Simulation summary

AM05 predicts that Ba2In2Se5 (No. 61) has a computed band gap of 1.45 eV.
LC-ωPBE gives ZnO (zinc oxide) (r2SCAN-optimized structure) a computed band gap of 7.74 eV. Experimentally, it has a band gap of 3.44 eV.
QSGW with the vertex gives BiTeI (bismuth telluroiodide) (No. 156) (r2SCAN+rVV10 optimized structure) a computed band gap of 1.87 eV. When it is measured, the band gap is 0.36 eV (trigonal polar layered, optical spectroscopy).
PBE0 gives GaN (gallium nitride) (r2SCAN-optimized structure) a computed band gap of 3.88 eV. Experiment gives it a band gap of 3.39 eV (wurtzite, 298 K).
B3LYP gives trippkeite (copper(II) metaarsenite) a computed band gap of 3.44 eV.
vdW-DF2 predicts that α-antimony tetroxide has a computed band gap of 1.72 eV. In the lab, SbO2 (Pna21) shows a band gap of 3.26 eV (powder, UV-vis absorption at room temperature).
HSE06 with spin-orbit coupling gives Ti3O5(OH)2 (hydrogen trititanate) (No. 12) (r2SCAN+rVV10 optimized structure) a computed band gap of 4.78 eV. In the lab, Ti3O5(OH)2 (layered trititanate, C2/m) shows a band gap of 3.65 eV (nanostructure, UV-vis diffuse reflectance).
G0W0@r²SCAN+U with spin-orbit coupling gives alpha-manganese sulfide (No. 225) (r2SCAN-optimized structure) a computed band gap of 3.56 eV.
G0W0@PBE predicts that SrMgF4 (strontium magnesium fluoride) (No. 4) (r2SCAN-optimized structure) has a computed band gap of 11.23 eV.
r²SCAN+rVV10 predicts that scheelite zirconium germanate has a computed band gap of 4.62 eV.
MS2 predicts that Cs2Ag2TiS4 (P42/mcm) has a computed band gap of 1.70 eV. As measured, it has a band gap of 2.44 eV (optical absorption).
AM05 predicts that chalcopyrite cadmium tin arsenide has a computed band gap of 0.00 eV. In experiments on it, the band gap is 0.26 eV.